Calculated properties

compound  space group  system  expt.  functional  remark  result
ordered Sn$_{0.3125}$Ge$_{0.25}$Si$_{0.4375}$  #6  neutral Sn vacancy (V$_{\mathrm{Sn}}$) (next to 1 Ge, 2 Si and 1 Sn), 32-atom cell, μ$_i$ = μ$_i$(pure element)  -  DFT (LDA)  doubtful: it includes the strain energy of another functional's geometry  formation energy 1.26 eV
Rh$_3$Mn$_2$La  #191  -  -  DFT-r2SCAN  -  unit cell dimension a 5.527 Å; lattice parameter c 3.978 Å
BaAg2SiS2Te2  C2  (100) surface, 10.7 Å film  -  HSE12s  doubtful: it includes the strain energy of another functional's geometry  specific surface energy 0.17 J m⁻²
scheelite-type lutetium vanadate  #88  -  LuVO4 (I41/amd): band gap = 3.79 eV (normal-incidence reflectance maximum)  sX-LDA  -  calculated energy gap 4.28 eV
CmPd$_3$ (111) surface  #221  4.7 Å thin film  -  DFT-PBEsol  not the ground state  average DOS within approximately ±0.2 eV of the Fermi level 0.515 states/eV per atom; spin polarisation of the electronic states near the Fermi level 10.67 %; largest single-site spin moment (m$_{max}$) 6.633 μB
ordered In$_{0.5}$Al$_{0.5}$As$_{0.25}$Sb$_{0.75}$  #1  neutral interstitial As (As$_{\mathrm{i}}$), 32-site supercell  -  r²SCAN+D4  -  total magnetic moment per cell 1 μB; largest single-site spin moment (m$_{max}$) 0.243 μB
RuIr3  I4/mmm  -  -  TM  -  average DOS within approximately ±0.4 eV of the Fermi level 0.897 states/eV per atom
RbPbSbCl6  P312  neutral Pb-on-Cl antisite, 27-atom cell  -  DFT-HSE06  -  calculated ε(lowest unoccupied) − ε(highest occupied) 1.573 eV; total magnetic moment per cell 1 μB; largest single-site spin moment (m$_{max}$) 0.491 μB
Pb5SSe3Te  Cm  neutral Pb-on-Se antisite (site 1 of 3), 30-atom cell, from the pure elements  -  optB88-vdW  doubtful: it includes the strain energy of another functional's geometry  formation energy 2.68 eV
Rh$_2$CaGeP  #107  -  -  DFT-PBEsol  -  average DOS within approximately ±0.2 eV of the Fermi level 0.509 states/eV per atom; polycrystalline shear modulus in the Voigt-Reuss-Hill approximation 68.14 GPa; Hill-averaged Young's modulus 173.8 GPa; elastic constant C$_{11}$ 218.6 GPa; elastic constant C$_{12}$ 87.16 GPa; elastic constant C$_{13}$ 92.31 GPa
AuAgS$_2$  #12  -  -  HISS  -  calculated energy gap 0.93 eV
La4Y2O9  Cm  neutral O vacancy (site 9 of 9), 30-atom cell, from the pure elements  -  DFT-r2SCAN  -  formation energy 6.58 eV
wolframite-type ScTaO4  P2/c  (110) surface, 7.3 Å film  -  DFT-r2SCAN  -  VBM depth below vacuum 7.00 eV
ScNiSn  F-43m  -  -  DFT-PBEsol  -  calculated energy gap 0.00 eV
PtSnS$_2$Se$_2$  -  neutral antisite S on the Se sublattice (S$_{\mathrm{Se}}$) (next to 1 Pt and 2 Sn) in a sheet, 36-atom cell, μ$_i$ = μ$_i$(pure element)  -  r²SCAN+D3(BJ)-ATM  doubtful: it includes the strain energy of another functional's geometry  formation energy -0.28 eV
IrNi4  -  (100) film, about 8 Å thick ({310} on the underlying cubic axes), with Pt for the outermost Ni  -  HISS  -  average DOS within approximately ±0.2 eV of the Fermi level 0.218 states/eV per atom; spin polarisation of the electronic states near the Fermi level -1.42 %; largest single-site spin moment (m$_{max}$) 1.299 μB